Simulation summary

Task: estimate the HISS result for an As-for-C substitution (AsC) in a sheet of CoC4N2H4Cl2 (1-in-8 replacement) (remark: doubtful: the run may have ended in a false, metastable or unconverged electronic or spin state).
Answer: electron affinity (EA) 3.82 eV

Q: What does MACE-MPA-0 (machine-learned potential) give for Mo2Ir5Pt (Amm2)?
A: The compression modulus is 370 GPa.

Q: What does r²SCAN give for La4Ni3O8 (Fmmm)?
A: The unit-cell parameter a is 5.559 Å, the cell parameter along the b axis is 5.562 Å and the length of lattice vector c is 26.30 Å.

Task: estimate the PET-OMAD-S+D3(BJ) (machine-learned potential) result for the neutral S self-interstitial (S(i)) in Sr3SSe2 (P-3m1) (vs. pure elements, 24 atoms/cell).
Answer: energy of formation 1.19 eV

Q: What does GGA-PBEsol give for PdFe2Cu2Ni2 (P-1)?
A: The total magnetic moment per atom is 0.97 μ_B/atom.

Task: estimate the optB86b-vdW result for a Ru-for-Ta substitution (RuTa) in TaS2 (R-3m) (25% Ru doping).
Answer: density of states within about 0.4 eV of the Fermi energy 0.593 states/eV per atom, spin polarisation near the Fermi level -5.75 %, net spin magnetisation per cell 1.541 Bohr magnetons and maximum atom-resolved spin moment 1.089 Bohr magnetons

Task: estimate the GGA-PBEsol result for trigonal Li2ZrF6.
Answer: volume per atom 11.1 Å^3/atom
As measured, it has a volume of 11.09 Å³/atom (diffraction).

Q: What does GGA-PBEsol give for Y3CoAl3Sn2 (P31m)?
A: The unit-cell parameter a is 7.146 Å and the length of lattice vector c is 4.226 Å.

Task: estimate the HSE result for the (0 1 0) surface plane of Zr3C2O (C2/m) (film 9.8 angstroms in thickness).
Answer: vacuum work function 2.56 eV

Task: estimate the LDA result for the neutral Se vacancy (VSe) (site 1 of 4) in NaCr5Se8 (C2/m) (vs. pure elements, 28 atoms/cell) (remark: doubtful: it includes the strain energy of another functional's geometry).
Answer: energy of formation 2.70 eV

Task: estimate the GGA-PBEsol result for the (0 1 0) surface plane of Y2ScRh3 (Cmmm) (film 14.1 angstroms in thickness) (remark: doubtful).
Answer: density of states within about 0.2 eV of the Fermi energy 0.600 states/eV per atom

Q: What does rev-vdW-DF2 give for the (0 0 1) surface plane of KLiCu2Cl4 (I222) (film 16.0 angstroms in thickness) (remark: doubtful: it includes the strain energy of another functional's geometry)?
A: The surface energy per unit area is 0.19 J m⁻².

Q: What does GGA-PBEsol give for the (1 0 0) surface plane of Ag2SnS2Te (Cmc21) (film 12.3 angstroms in thickness)?
A: The calculated energy band gap is 1.00 eV.

Task: estimate the r²SCAN result for the (0 1 0) surface plane of Fe5PtPdNi3 (Amm2) (film 7.2 angstroms in thickness).
Answer: density of states within about 0.2 eV of the Fermi energy 0.786 states/eV per atom, spin polarisation near the Fermi level -67.19 % and maximum atom-resolved spin moment 3.218 Bohr magnetons

Task: estimate the v2-sregTM result for a (001) film of HfAg (about 13 Å thick).
Answer: calculated energy band gap 0.00 eV

Task: estimate the HSEsol result for the (0 0 1) surface plane of Ca2WO5 (C2) (film 5.4 angstroms in thickness).
Answer: calculated min. direct gap 5.162 eV